Computed values

We ran DFT (PBEsol) on barium disulfide [No. 140] and found that its mean atomic volume is 26 Å³/atom. In experiments on BaS2 (C2/c), the volume is 29.04 Å³/atom (diffraction).
We ran DFT-LDA on AuGaSe2 [I-42d] and found that its mean atomic volume is 24 Å³/atom.
We ran DFT (PBEsol) on PtSi2 [Pnnm] and found that its mean atomic volume is 16 Å³/atom.
We ran rSCAN on NbW [Fd-3m] (-3% uniaxial strain along [001]) and found that its mean atomic volume is 17 Å³/atom.
We ran r2SCAN meta-GGA on YScV2O8 [No. 82] ((001) plane strained biaxially by -1.5%) and found that its static dielectric constant is 19.
We ran revTPSS on NiRhPt4Al6 [No. 139] and found that its density of states within about 0.4 eV of the Fermi energy is 0.369 states/eV per atom.
When VAu3 [No. 123] (constrained to the NbAu3 lattice) is calculated with r2SCAN meta-GGA, the density of states within about 0.2 eV of the Fermi energy is 0.904 states/eV per atom, the ⟨vF⟩ is 3.660 10⁵ m/s, the orientationally averaged unscreened plasma frequency is 5.156 eV, the basal-plane Drude plasma energy ħω_p is 5.631 eV, the ωp ∥ c is 4.039 eV and the (ρλ)_avg over directions is 8.916 10⁻¹⁶ Ω m².
When SnS [Cmc21] (at 1 GPa) is calculated with r²SCAN+rVV10, the a-axis lattice constant is 3.979 Å, the lattice parameter b is 11.33 Å, the lattice constant c is 4.242 Å, the ρ is 5.236 g/cm³, the nearest-neighbor distance averaged over all atoms is 2.601 Å and the minimum first-shell coordination distance d_min of Sn is 2.601 Å. Experimentally, SnS (orthorhombic, Pnma) at ambient pressure has a density of 5.22 g/cm³ (298 K).
When InCuOS [No. 166] is calculated with DFT (PBEsol), the theoretical electronic band gap is 0.0 eV.
When MgPtAs [No. 216] is calculated with HSE06 hybrid DFT, the bulk elastic modulus is 112 GPa.
When Ba2MgTe2F2 [No. 115] is calculated with PBEsol+D3, the ΔEf is -2.6 eV per atom.
We ran r2SCAN meta-GGA on AgScS2 [No. 156] (constrained to the AgAlS2 lattice) and found that its theoretical electronic band gap is 1.2 eV.
When Pb3WO6 [No. 12] is calculated with MACE-MPA-0 (machine-learned potential), the bulk elastic modulus is 74 GPa.
We ran PET-OMAD-S (machine-learned potential) on beryllium oxide [No. 176] and found that its Debye temperature derived from elastic moduli is 1006 K. Measurements on BeO (P63mc) find a Debye temperature of 1173 K (approximate).
We ran r2SCAN meta-GGA on Pd4AgAu3 [No. 166] and found that its mean atomic volume is 16 Å³/atom.
When germanium dibromide [No. 164] is calculated with DFT-LDA, the max. Γ phonon freq. (computed cell) is 204.9 cm-1.